## KLiZnO2 [P3m1]
hybrid DFT (HSE06) results
calculated lowest direct bandgap: 3.356 eV

## rhombohedral ordered Sc₀.₆Al₀.₄N [R-3m], biaxial ε∥ = +2%, (0001) plane
hybrid DFT (HSE06) results
calculated lowest direct bandgap: 2.886 eV
ΔE vs. the undeformed cell: 13.99 meV per atom
avg. in-plane stress (+ = tension): 10.77 GPa

## alpha-tin monosulfide [Pnma], uniaxially strained by +2% along [001]
GLLB-SC results
calculated lowest direct bandgap: 1.964 eV
experiment: unstrained SnS (Pnma): smallest direct gap 1.23 eV (20 K, photoreflectance)

## rhombohedral Pb₃SrS₄ [R-3m], uniaxially strained by +1% along [1-100]
hybrid DFT (HSE06) results
calculated lowest direct bandgap: 1.456 eV
ΔE vs. the undeformed cell: 0.564 meV per atom
uniaxial stress σ (positive in tension): 0.676 GPa

## trigonal BiTlMgCl₆ [P312]
hybrid DFT (HSE06) results
calculated lowest direct bandgap: 4.584 eV

## tetragonal AlSc₄CuTe₈ [P-42m], keeping the CuIn₄AlTe₈ lattice
hybrid DFT (HSE06) results
calculated lowest direct bandgap: 1.753 eV

## pyrite iron disulfide [Pa-3]
PBEsol+U results
calculated lowest direct bandgap: 1.624 eV

## orthorhombic ordered Sn₀.₅Si₀.₅O₂ [Cmmm]
DFT (r2SCAN) results
calculated lowest direct bandgap: 2.986 eV

## orthorhombic Sc₂MgO₄ [Cmce]
DD-PBE0 results
calculated lowest direct bandgap: 6.034 eV

## KSrRhH6 [F-43m], +1% biaxial strain in the (110) plane
DFT (LDA) results
calculated lowest direct bandgap: 2.854 eV

## InGa5B2P8 [R3m], on the lattice of InGa5B2As8
hybrid DFT (HSE06) results
calculated lowest direct bandgap: 0.692 eV

## alpha-GeSe [Pnma]
TASK results
calculated lowest direct bandgap: 1.432 eV
experiment: smallest direct gap 1.15 eV (single crystal, room-temperature absorption)